Calculated properties

According to PBE, A15 Mo₃Al in Pm-3n, No. 223 has a formation energy of -0.2 eV/atom.
According to r²SCAN+rVV10, Hg2SnS4 in I-4 has a magnetic moment of 0.0 μB/atom.
At the r²SCAN+rVV10 level, CaLa₂Se₄ in I-42d, No. 122 shows a density of 5.75 g/cm³, an energy above competing phases of 6 meV/atom and a cohesive energy of 5.41 eV/atom.
At the r²SCAN+rVV10 level, CsInBiSb in Pc, No. 7 shows an energy above competing phases of 28 meV/atom.
At the r²SCAN+rVV10 level, potassium azide (KN₃) in C2/m, No. 12 shows a formation energy of -0.2 eV/atom. Experiment gives KN3 (I4/mcm) a formation enthalpy of 1.381 kJ/mol (thermochemical measurement).
At the r²SCAN+U level, Li₃Cr₂O₅ in P-1, No. 2 shows a volume of 8 Å³/atom.
At the PBE level, CaCu5-type YCu₅ shows a density of 7.49 g/cm³, an energy above competing phases of -27 meV/atom, a cohesive energy of 3.84 eV/atom and a states at Fermi level of 0.51 per eV per atom.
According to r²SCAN, LiFeVO₄ in Imma, No. 74 has a magnetic moment of 0.6 μB/atom.
According to HSE06, lutetium oxide iodide (LuOI) in Pmmn, No. 59 has a calculated least direct gap of 4.76 eV.
At the PBEsol+DMFT at 600 K level, double perovskite Ba₂CoMoO₆ shows a magnetic ions' share of the states at the poorer edge of that gap of 5 %.
According to HSEsol, Rb2CuAuBr6 in I4/mmm has a magnetic moment of 0.0 μB/atom.
According to r²SCAN+rVV10, Cd2P6O17 in P21/c has a density of 3.29 g/cm³, an energy above competing phases of 8 meV/atom and a cohesive energy of 5.08 eV/atom.
According to G₀W₀@r²SCAN (with r²SCAN's spin-orbit coupling added), CaGeI₄ in C2/m, No. 12 has a calculated least direct gap by G0W0 with spin-orbit coupling of 3.58 eV and a calculated excess of the least direct gap over the band gap by G0W0 with spin-orbit coupling of 0.10 eV.
According to r²SCAN+D4, Cd₃AsSe₄I in P6₃mc, No. 186 has a density of 5.43 g/cm³ and an energy above competing phases of 21 meV/atom.
According to G0W0 with the Bethe-Salpeter equation (from r²SCAN), ilmenite CdTiO3 in R-3 has an energy of the lowest direct exciton by G0W0 and the Bethe-Salpeter equation of 4.47 eV and a calculated binding energy of the exciton that the optical gap counts of 0.49 eV.
According to r²SCAN, Ta₂VGe₆ in C222, No. 21 has a volume of 16 Å³/atom.